Calculated properties

Formula & Symmetry & System & Theory & Mean atomic volume [Å³ per atom] & experiment \\
\hline
C₈H₉N₃O₂Se₂ & P1̄, No. 2 & - & DFT (LDA) & 10.0 & - \\
InLaCa₂S₄ & Imma, No. 74 & Imma order with 62% unlike pairs & DFT-PBEsol & 24.5 & - \\
BaPbTi2O6 & Amm2 & +0.8% uniaxial strain along [010] & PET-OMAD-S (machine-learned potential) & 12.6 & - \\
Zn₂MgCl₆ & C2/m, No. 12 & -0.75% biaxial strain in the (001) plane & rVV10 & 21.7 & - \\
NbTlBa₂O₆ & R3̄, No. 148 & - & DFT-PBEsol & 14.7 & - \\
U3Si & I4/mcm & +0.8% biaxial strain in the (100) plane & hybrid DFT (HSE06) & 18.8 & unstrained U3Si (I4/mcm): volume = 19.77 Å³/atom (diffraction) \\
HfSiO4 & F-43m & - & DFT (r2SCAN) & 23.0 & HfSiO4 (I41/amd): volume = 10.73 Å³/atom (diffraction) \\
C₇H₃ClN₂O₂ & P1̄, No. 2 & +0.8% uniaxial strain along [010] & HSE06+D3 & 12.7 & unstrained C7H3ClN2O2 (P-1): volume = 12.91 Å³/atom (294 K, diffraction) \\
V₂B & I4/mcm, No. 140 & - & DFT (r2SCAN) & 10.4 & - \\
ZrS₂I₂ & P1̄, No. 2 & - & SevenNet-0+D3(BJ) (machine-learned potential) & 28.8 & - \\
SrCa2Te3 & C2/m & Immm order & DFT-PBEsol & 32.9 & - \\
C4H10N4S2 & P-1 & at 4 GPa & r2SCAN+D3(BJ) & 8.2 & - \\
Al₂CoLu & Cmcm, No. 63 & - & hybrid DFT (HSE06) & 16.8 & - \\
RhIn3 & P42/mnm & +1.5% biaxial strain in the (110) plane & DFT-PBEsol & 22.1 & - \\
SrCs₂ClI₃ & Immm, No. 71 & - & DFT-PBEsol & 48.6 & - \\
Hg₃CdS₄ & P4̄3m, No. 215 & -3% biaxial strain in the (110) plane & Stillinger-Weber (force field) & 24.2 & - \\
R-Nb₂O₅ & C2/m, No. 12 & +1.2% uniaxial strain along [001] & hybrid DFT (HSE06) & 14.0 & unstrained Nb2O5 (C2/m): volume = 14.64 Å³/atom (diffraction) \\
Sn₃SiS₄Se₄ & P2/m, No. 10 & +0.75% biaxial strain in the (100) plane & r2SCAN+D3(BJ) & 23.9 & - \\
HgCd₅S₅Te & P3m1, No. 156 & - & DFT-PBEsol & 26.4 & - \\
Mg2ZnO3 & I4/mmm & -1% biaxial strain in the (100) plane & DFT (LDA) & 9.2 & - \\
Cu2HfP2 & P-3m1 & -0.5% biaxial strain in the (0001) plane & DFT (r2SCAN) & 15.1 & - \\
S & C2/c, No. 15 & - & r2SCAN+D3(BJ) & 24.5 & S (Fddd): volume = 26.15 Å³/atom (293 K, diffraction) \\
NiTiC₂ & P4/nmm, No. 129 & - & PET-OMat-S (machine-learned potential) & 9.4 & - \\
Y₂Cd₃O₆ & R3m, No. 160 & - & DFT-PBEsol & 15.8 & - \\